First-principles data

TiTaW6 [Pmmm] / PET-MAD-S 1.6 (machine-learned potential) (remark: without LO-TO splitting) / highest zone-center phonon frequency: 262 cm-1
Pb$_{2}$AlNbO$_{6}$ [P4/mmm, tetragonal] / MACE-MPA-0 (machine-learned potential) (remark: without LO-TO splitting) / highest zone-center phonon frequency: 655 cm-1
BaSr2PAs [P4mm] / PBE (remark: without LO-TO splitting) / highest zone-center phonon frequency: 247 cm-1
Ti2N2ClBr [Pmm2] / MACE-MPA-0+D3(BJ) (machine-learned potential) (remark: without LO-TO splitting) / highest zone-center phonon frequency: 588 cm-1
Al$_{3}$AsSb$_{2}$ [I$\bar{4}$m2, tetragonal] / PET-OMAD-S (machine-learned potential) (remark: without LO-TO splitting) / highest zone-center phonon frequency: 343 cm-1
Fe$_{7}$Co [P2/m, monoclinic] / MACE-MPA-0 (machine-learned potential) (remark: without LO-TO splitting) / highest zone-center phonon frequency: 272 cm-1
Sn$_{5}$Si$_{3}$ [P3m1, trigonal] / GFN1-xTB (tight binding) (remark: without LO-TO splitting) / highest zone-center phonon frequency: 375 cm-1
corundum-type Ga$_{2}$O$_{3}$ / PBE (remark: without LO-TO splitting) / highest zone-center phonon frequency: 643 cm-1; vs measured: Ga2O3 (corundum, R-3c): highest zone-centre phonon 686.7 cm⁻¹ (film, Raman scattering)
NaLiSe [F$\bar{4}$3m, cubic], -1.5% biaxial strain parallel to (001) / PBE (remark: without LO-TO splitting) / highest zone-center phonon frequency: 248 cm-1
BaAgBi [P63/mmc], at 0.5 GPa / r2SCAN (remark: without LO-TO splitting) / highest zone-center phonon frequency: 125 cm-1
RhPtAl$_{2}$ [P4/mmm, tetragonal] / PET-OMat-S (machine-learned potential) (remark: without LO-TO splitting) / highest zone-center phonon frequency: 379 cm-1
LiTiV2O6 [Cm] / PET-OMat-S (machine-learned potential) (remark: without LO-TO splitting) / highest zone-center phonon frequency: 695 cm-1
ZrHfO$_{4}$ [P$\bar{4}$m2, tetragonal], uniaxially strained by +2.4% along [110] / PBE (remark: without LO-TO splitting) / highest zone-center phonon frequency: 622 cm-1
WS$_{2}$, freestanding sheet, under an in-plane biaxial strain of +1.6% / r2SCAN (remark: without LO-TO splitting) / highest zone-center phonon frequency: 429 cm-1
PtSi [Pnma, orthorhombic], using the NiSi cell parameters / PBEsol (remark: without LO-TO splitting) / highest zone-center phonon frequency: 535 cm-1
Li$_{2}$AuP [P6$_{3}$/mmc, hexagonal], +1.2% biaxial strain parallel to (0001) / PBEsol (remark: without LO-TO splitting) / highest zone-center phonon frequency: 440 cm-1
TaSiAs [P4/nmm] / PET-OMAD-S (machine-learned potential) (remark: without LO-TO splitting) / highest zone-center phonon frequency: 418 cm-1; vs measured: TaSiAs (P4/nmm): highest zone-centre phonon 420 cm⁻¹ (nanostructure, Raman)
La$_{2}$O$_{2}$Se [P$\bar{3}$m1, trigonal], (10$\bar{1}$0) biaxial strain, ε$_{∥}$ = +1%, ε$_{⊥}$ = 0 / PBEsol (remark: without LO-TO splitting) / highest zone-center phonon frequency: 380 cm-1
MgBi$_{2}$TiO$_{6}$ [R$\bar{3}$, rhombohedral] / MACE-MPA-0 (machine-learned potential) (remark: without LO-TO splitting) / highest zone-center phonon frequency: 658 cm-1
Sc2H3P3O9 [P63/m], +3.6% biaxial strain in the (0001) plane / PBE (remark: without LO-TO splitting) / highest zone-center phonon frequency: 2416 cm-1
Ga$_{2}$Al$_{2}$PAs$_{3}$ [P$\bar{4}$m2, tetragonal], +1% biaxial strain parallel to (001) / PBEsol (remark: without LO-TO splitting) / highest zone-center phonon frequency: 411 cm-1
HfO$_{2}$ [P4$_{2}$/nmc, tetragonal], -1.5% biaxial strain parallel to (001) / PBEsol (remark: without LO-TO splitting) / highest zone-center phonon frequency: 706 cm-1; vs measured: unstrained HfO2 (P21/c): highest zone-centre phonon 773 cm⁻¹ (Raman scattering)
ZnB4Sn [Pmmm] / PET-MAD-S 1.6 (machine-learned potential) (remark: doubtful: it relaxed to a cell whose proportions differ from the given one's by over 8%; without LO-TO splitting) / highest zone-center phonon frequency: 825 cm-1
Ga$_{3}$AlN$_{4}$ [P3m1, trigonal], uniaxially strained by -1.5% along [0001] / PBE (remark: without LO-TO splitting) / highest zone-center phonon frequency: 753 cm-1